RhAsSe in R-3, #148
functional: r2SCAN+rVV10
formation enthalpy: -0.6 eV atom⁻¹

Sc3W8N16 in R-3m
functional: DFT (r2SCAN)
formation enthalpy: -0.9 eV atom⁻¹

FeCo4Al3 in P4/mmm
functional: DFT (r2SCAN)
formation enthalpy: -0.4 eV atom⁻¹

Zn3Be10S13 in P63, #173
functional: DFT (r2SCAN)
formation enthalpy: -1.2 eV atom⁻¹

SrO2 in C2/c, #15
functional: DFT (r2SCAN)
formation enthalpy: -2.1 eV atom⁻¹
experiment: SrO2 (I4/mmm): formation enthalpy = -633.6 kJ/mol (298 K, Kubaschewski thermochemical tables)

RHO-type zeolite SiO2 in Im-3m
functional: BEEF-vdW
formation enthalpy: -2.8 eV atom⁻¹
experiment: SiO2 (phase not stated): formation enthalpy = -911 kJ/mol (298 K, crystalline)

NiPtO2 in R-3m, #166
functional: DFT (r2SCAN)
formation enthalpy: -0.9 eV atom⁻¹

Sc3RuC4 in Immm, #71
functional: DFT-PBEsol
formation enthalpy: -0.5 eV atom⁻¹

PdIn16Ge7S32 in C2/m, #12
functional: r2SCANh
formation enthalpy: -0.6 eV atom⁻¹

AlOBr in Pca21, #29
functional: HSE06+D3
formation enthalpy: -2.3 eV atom⁻¹

LaAcCoAlO6 in R3, no spin
functional: DFT (r2SCAN)
formation enthalpy: -3.1 eV atom⁻¹

PaSc5C5 in Cm
functional: DFT (r2SCAN)
formation enthalpy: -0.6 eV atom⁻¹

Ba2LaSi2O2N2F5 in I-4, #82
functional: DFT (r2SCAN)
formation enthalpy: -3.1 eV atom⁻¹

TiWO4 in Cmmm, #65
functional: r2SCAN+U
formation enthalpy: -2.6 eV atom⁻¹

CsIr4Ga2Sn2 in I4/mmm, #139
functional: DFT (r2SCAN)
formation enthalpy: -0.3 eV atom⁻¹

Zr3C in P-3m1, #164
functional: r2SCAN+rVV10
formation enthalpy: -0.5 eV atom⁻¹

NaLi3Cd2In4S10 in P21, #4
functional: r2SCAN+rVV10
formation enthalpy: -1.0 eV atom⁻¹

CaPtSi in P213, #198
functional: DFT (r2SCAN)
formation enthalpy: -1.1 eV atom⁻¹

Zr4Co2C in Fd-3m
functional: DFT (r2SCAN)
formation enthalpy: -0.4 eV atom⁻¹

Cu3SeI2 in Imm2
functional: DFT (r2SCAN)
formation enthalpy: -0.2 eV atom⁻¹

Rb2BeSiTe2Se2 in Fdd2, #43
functional: r2SCAN+rVV10
formation enthalpy: -0.9 eV atom⁻¹

TlLa4AlTiTa4O20 in P21, #4
functional: DFT (r2SCAN)
formation enthalpy: -3.3 eV atom⁻¹

Hf2Ta6N9 in Amm2, #38
functional: DFT (r2SCAN)
formation enthalpy: -1.4 eV atom⁻¹

Pd5Sb in Cmmm, #65
functional: DFT (r2SCAN)
formation enthalpy: -0.3 eV atom⁻¹

PdTe2 in Pa-3, #205
functional: DFT (r2SCAN)
formation enthalpy: -0.3 eV atom⁻¹
experiment: PdTe2 (P-3m1): formation enthalpy = -75.75 kJ/mol (298.15 K, solution calorimetry)

WO3 in P63, #173
functional: DFT (r2SCAN)
formation enthalpy: -2.3 eV atom⁻¹
experiment: WO3 (P21/c): formation enthalpy = -200.84 kcal/mol (298 K, yellow form)

FeNiPt in Imm2, #44
functional: DFT (r2SCAN)
formation enthalpy: -0.2 eV atom⁻¹

Ca3GeSe2S2 in P21, #4
functional: r2SCAN+rVV10
formation enthalpy: -1.8 eV atom⁻¹

TmAu3 in I4/mmm, #139
functional: DFT (LDA)
formation enthalpy: -0.7 eV atom⁻¹

WMoNi2P4 in Pmmn
functional: DFT (r2SCAN)
formation enthalpy: -0.6 eV atom⁻¹

BaAu2O2 in I41/amd, #141
functional: DFT (r2SCAN)
formation enthalpy: -1.3 eV atom⁻¹

NaCu9 in P-3
functional: r2SCAN+rVV10
formation enthalpy: 0.1 eV atom⁻¹